Computed values

crystal & symmetry & measured & method & remark & result \\
\hline
P-3m1 TiTe2(0001) on P-3m1 MgAl2C2(0001) & - & - & r2SCAN+rVV10 & - & shortest nearest-neighbor distance across the interface 2.86 Å; interface dipole barrier 1.04 eV \\
KErS2(10-14) [R-3m] on BaTiO3(210) [P4mm] & - & - & r2SCAN+rVV10 & - & work of separation per unit area 1.47 J/m^2; shortest nearest-neighbor distance across the interface 2.23 Å; interface dipole barrier -0.0485 eV \\
CuAlSe2(110) [I-42d] with a BPO4(100) [I-4] overlayer & - & - & r2SCAN+rVV10 with HSE06 band edges & - & valence band discontinuity ΔEv (positive if higher in BPO4) -6.16 eV; conduction band discontinuity ΔEc (positive if higher in BPO4) 1.16 eV \\
ErNiSb(110) [F-43m] on Te(10-10) [P3121] & - & - & r2SCAN+rVV10 & - & work of separation per unit area 1.35 J/m^2; shortest nearest-neighbor distance across the interface 2.44 Å; interface dipole barrier -0.491 eV \\
Ba3Ta4O12 & Im-3m & - & r²SCAN & - & crystal density 8.33 g/cm3; E_compound − E_competing phases 26 meV atom⁻¹; atomization energy per atom 7.00 eV/atom; density of states at the Fermi level 0.18 per eV per atom \\
SnO2(100) [P42/mnm] with a Na2O(110) [Fm-3m] overlayer, lattice match 3 & - & - & r2SCAN+rVV10 with HSE06 band edges & - & valence band discontinuity ΔEv (positive if higher in Na2O) 1.75 eV; conduction band discontinuity ΔEc (positive if higher in Na2O) 2.49 eV \\
As2Te3(001) [C2/m] on MgSe(100) [Fm-3m] & - & - & r2SCAN+rVV10 & - & work of separation per unit area 0.361 J/m^2; shortest nearest-neighbor distance across the interface 2.87 Å; interface dipole barrier -0.0253 eV \\
TiGa3(001) [I4/mmm] on TiC(100) [Fm-3m] & - & - & r2SCAN+rVV10 & - & work of separation per unit area 2.56 J/m^2; shortest nearest-neighbor distance across the interface 2.04 Å; ΔΦ (TiGa3 relative to TiC) -0.432 eV \\
BaGeF6(01-12) [R-3m] on Ge(110) [Fd-3m] & - & - & r2SCAN+rVV10 & - & work of separation per unit area 0.471 J/m^2; shortest nearest-neighbor distance across the interface 2.15 Å; interface dipole barrier -0.386 eV \\
Ag(111) [Fm-3m] on Ti2AlN(0001) [P63/mmc] & - & - & r2SCAN+rVV10 & - & work of separation per unit area 3.69 J/m^2; shortest nearest-neighbor distance across the interface 2.86 Å; ΔΦ (Ag relative to Ti2AlN) -0.473 eV \\
P63/mmc Co(0001) on Fd-3m Si(111) & - & - & r2SCAN+rVV10 & - & shortest nearest-neighbor distance across the interface 2.22 Å; interface dipole barrier 0.309 eV \\
Ni(111) [Fm-3m] on Se(10-10) [P3121] & - & - & r2SCAN+rVV10 & - & shortest nearest-neighbor distance across the interface 2.25 Å; interface dipole barrier 0.108 eV \\
Cmcm SnSe(010) on Pa-3 RuSe2(100) & - & - & r2SCAN+rVV10 & - & work of separation per unit area 0.704 J/m^2; shortest nearest-neighbor distance across the interface 2.81 Å; interface dipole barrier -0.639 eV \\
tetragonal Nd2ScSi2 & P4/mbm, No. 127 & - & r²SCAN & - & V/N 24.2 Å³ per atom \\
Sb(0001) [R-3m] on Ca3SiO(110) [Pnma] & - & - & r2SCAN+rVV10 & this method failed a lab check: work of separation & work of separation per unit area 0.919 J/m^2 \\
rhombohedral MgCN2 & R-3m, No. 166 & - & r2SCAN+rVV10 & - & interfacial adhesion work W_adh with Ag(111) at the r²SCAN+rVV10 level 0.58 J/m^2; γ_int with Ag(111) (r²SCAN+rVV10) 1.28 J/m^2; Wad/W_coh with Ag(111) (r²SCAN+rVV10) 0.25 \\
Ta solute in Ni at 750 K & - & - & r²SCAN & - & GB segregation free energy -0.520 eV; segregation energy at the most favourable site -0.629 eV; volume change per solute atom 6.73 Å³ \\
tetragonal Sc4In2O & I4/mmm, No. 139 & - & r²SCAN & - & first-stage gravimetric Al uptake capacity 16.9 % \\
hexagonal InGaO3 & P63/mmc, No. 194 & InGaO3 (β-Ga2O3 type, C2/m): band gap 3.3 eV (approximate) & r²SCAN & - & calculated band gap 2.22 eV \\
rutile-type ZnF2(100) covered by Cd(0001) & - & - & r2SCAN+rVV10 & this method failed a lab check: a work of adhesion's change between two substrates & interface separation energy 0.350 J/m^2; metal–substrate work of adhesion Wa (not exceeding 2σ_metal) 0.347 J/m^2; contact angle θ 104 degrees \\
cubic CoGe & - & band gap 0 eV (metallic, no gap) & r²SCAN & - & calculated band gap 0.00 eV \\
HfN(100) [Fm-3m] on BN(0001) [P63/mmc] & - & - & r2SCAN+rVV10 & this method failed a lab check: work of separation & work of separation per unit area 0.539 J/m^2 \\
TiN/GaAs(110) stack & - & - & r²SCAN & - & interfacial energy σ 1.77 J/m^2 \\
SrN6(011) [Fddd] with a ZnFe2O4(110) [Fd-3m] overlayer & - & - & r2SCAN+rVV10 with HSE06 band edges & - & valence band discontinuity ΔEv (positive if higher in ZnFe2O4) 0.867 eV; conduction band discontinuity ΔEc (positive if higher in ZnFe2O4) -1.16 eV \\